Ag4ZrF10 [No. 87] by HSE -> theoretical lowest direct bandgap 0.51 eV
BaAu2GeS4 [No. 23] by HSE -> theoretical lowest direct bandgap 1.70 eV, theoretical E_gap with SO coupling 1.50 eV, theoretical minimum vertical band gap in the presence of SOC 1.66 eV
BaV(SO4)2 [No. 148] by r²SCAN+U -> theoretical lowest direct bandgap 3.75 eV
CoV3Sb2(PO4)6 [P1] by HSE -> theoretical lowest direct bandgap 1.51 eV, theoretical E_gap with SO coupling 1.48 eV
LiYbS2 [No. 166] by HSE -> theoretical lowest direct bandgap 2.41 eV
BaGa2TiO6 [C2/c] by HSE -> theoretical lowest direct bandgap 4.90 eV, theoretical E_gap with SO coupling 4.78 eV
Al2O3 [No. 15] by HSE -> theoretical lowest direct bandgap 6.54 eV, theoretical E_gap with SO coupling 6.54 eV; vs measured: Al2O3 (R-3c): band gap = 9.57 eV (at an unstated temperature, by vacuum ultraviolet spectroscopy); Al2O3 (phase not stated): band gap = 8.7 eV
Na3Tm2SbTe6 [No. 12] by HSE (remark: 4f levels left out) -> theoretical lowest direct bandgap 2.43 eV, theoretical E_gap with SO coupling 2.19 eV, theoretical minimum vertical band gap in the presence of SOC 2.26 eV
Bi2RhS4 [No. 12] by HSE -> theoretical lowest direct bandgap 0.19 eV
C10H10CaO8S2 [P-1] by r²SCAN+rVV10 -> theoretical lowest direct bandgap 3.05 eV
La2TiP2N6 [No. 166] by HSE -> theoretical lowest direct bandgap 2.29 eV, theoretical E_gap with SO coupling 1.95 eV
Rb3La3NpS8 [R-3m] by HSE -> theoretical lowest direct bandgap 3.04 eV
Li2Sn(OH)6 [No. 14] by GW (G₀W₀@r²SCAN) -> theoretical lowest direct bandgap 7.42 eV, quasiparticle residue at the top of the valence band 0.79, quasiparticle renormalization factor Z at the CBM 0.86, theoretical E_gap with SO coupling 7.43 eV, theoretical minimum vertical band gap in the presence of SOC 7.43 eV
NH4Y(SO4)2·H2O [No. 14] by r²SCAN -> theoretical lowest direct bandgap 6.40 eV
Ba3PaF10 [No. 63] by r²SCAN -> theoretical lowest direct bandgap 0.93 eV, theoretical E_gap with SO coupling 0.81 eV
CdZrF6 [Fm-3m] by HSE -> theoretical lowest direct bandgap 8.60 eV, theoretical E_gap with SO coupling 8.17 eV
LiNbO3-type LiOsO3 [No. 161] by HSE -> theoretical lowest direct bandgap 2.00 eV
Tl3Sc2USe6 [No. 12] by HSE -> theoretical lowest direct bandgap 1.34 eV
C14H14O4 [No. 4] by HSE -> theoretical lowest direct bandgap 5.08 eV, theoretical E_gap with SO coupling 4.98 eV
RbCdAsO4 [P21/m] by HSE -> theoretical lowest direct bandgap 4.37 eV, theoretical E_gap with SO coupling 4.32 eV
ordered Ta0.5Nb0.5S2 [No. 6] by HSE -> theoretical lowest direct bandgap 0.63 eV
Na2NiRhF8 [No. 65] by HSE -> theoretical lowest direct bandgap 1.51 eV
Li3FeAl2O6 [C2/m] by HSE -> theoretical lowest direct bandgap 3.82 eV
HfTaVO6 [No. 102] by r²SCAN+U -> theoretical lowest direct bandgap 1.52 eV, theoretical E_gap with SO coupling 1.50 eV
KCuTe [No. 187] by HSE -> theoretical lowest direct bandgap 1.77 eV, theoretical E_gap with SO coupling 1.44 eV, theoretical minimum vertical band gap in the presence of SOC 1.60 eV
CaAuScS3 [No. 63] by r²SCAN -> theoretical lowest direct bandgap 2.03 eV, theoretical E_gap with SO coupling 1.72 eV
K3Sm2DyS6 [No. 12] by HSE (remark: 4f levels left out) -> theoretical lowest direct bandgap 3.55 eV
LaYTe3 [No. 62] by HSE -> theoretical lowest direct bandgap 0.69 eV, theoretical E_gap with SO coupling 0.40 eV, theoretical minimum vertical band gap in the presence of SOC 0.40 eV
Sr2NiPaO6 [No. 12] by r²SCAN+U -> theoretical lowest direct bandgap 0.56 eV, theoretical E_gap with SO coupling 0.25 eV
C15H13Br4NO4 [No. 2] by HSE -> theoretical lowest direct bandgap 3.31 eV, theoretical E_gap with SO coupling 3.30 eV
Li2PbCuF8 [No. 65] by r²SCAN -> theoretical lowest direct bandgap 1.22 eV, theoretical E_gap with SO coupling 1.22 eV
K2LiPuCl6 [No. 14] by r²SCAN+U -> theoretical lowest direct bandgap 2.06 eV, theoretical E_gap with SO coupling 1.90 eV